C40 WAl2: theory against experiment

### Lattice constant a
| source | value | notes |
|---|---|---|
| measured | 4.742 Å | X-ray diffraction |
| r²SCAN | 4.832 Å | calculated |

### Lattice constant c
| source | value | notes |
|---|---|---|
| measured | 6.606 Å | X-ray diffraction |
| r²SCAN | 6.753 Å | calculated |